{"formula": "CoNi2Si6", "sg": "I4/mmm", "case": "+1% strain applied along the [100] axis", "xc": "PBEsol", "calculated band gap [eV]": 0.0}
{"formula": "ScPb2TaO6", "sg": "Amm2", "xc": "SevenNet-0+D3(BJ) (machine-learned potential)", "lowest optical phonon at the zone centre (negative if imaginary) [cm⁻¹]": 43.31}
{"formula": "La2NiIn5Ga5", "sg": "I-4m2", "xc": "PBE", "lattice constant a [Å]": 4.611, "lattice constant c [Å]": 29.14, "density [g/cm³]": 6.749, "mean distance to the nearest neighbour [Å]": 2.775, "shortest distance from Ni to its first shell of neighbours [Å]": 2.621, "longest distance from Ni to its first shell of neighbours [Å]": 2.622}
{"formula": "rock-salt indium monotelluride", "case": "pressurized to 4 GPa", "experimental value": "InTe (Fm-3m) at ambient pressure: volume 29.22 Å³/atom (diffraction)", "xc": "PBEsol", "volume [Å³ per atom]": 27}
{"formula": "BiCl (bismuth monochloride)", "sg": "C2/m", "xc": "r2SCAN+D3(BJ)", "remark": "without LO-TO splitting", "highest zone-center phonon frequency [cm⁻¹]": 227}
{"formula": "B2 CuZr", "case": "+0.8% strain applied along the [110] axis", "xc": "PBEsol", "volume [Å³ per atom]": 17}
{"formula": "AgCrS2 (silver chromium disulfide)", "sg": "R3m", "xc": "LAK", "net magnetic moment [μB per atom]": 0.7}
{"formula": "FeTeSe", "sg": "Pmn21", "case": "+2% biaxial strain parallel to (001)", "xc": "PBE", "lattice constant a [Å]": 3.834, "lattice constant b [Å]": 5.122, "lattice constant c [Å]": 5.990, "density [g/cm³]": 7.408, "mean distance to the nearest neighbour [Å]": 2.458, "shortest distance from Se to its first shell of neighbours [Å]": 2.428}
{"formula": "Ba2La2V4O11", "sg": "Cmmm", "xc": "PBE+U", "largest spin moment on one atom [μB]": 1.860}
{"formula": "VSiC2", "sg": "Pm", "xc": "PBEsol", "mean distance from the V site to its first shell of neighbours [Å]": 2.097}
{"formula": "YInSc2O6", "sg": "R32", "xc": "PBEsol", "lattice constant a [Å]": 5.556, "lattice constant c [Å]": 13.72, "density [g/cm³]": 5.294, "mean distance to the nearest neighbour [Å]": 2.067, "shortest distance from Y to its first shell of neighbours [Å]": 2.141, "longest distance from Y to its first shell of neighbours [Å]": 2.141}
{"formula": "zinc-blende AlP", "sg": "F-43m", "experimental value": "band gap 2.4 eV (zincblende, indirect)", "xc": "LDA", "calculated band gap [eV]": 1.4}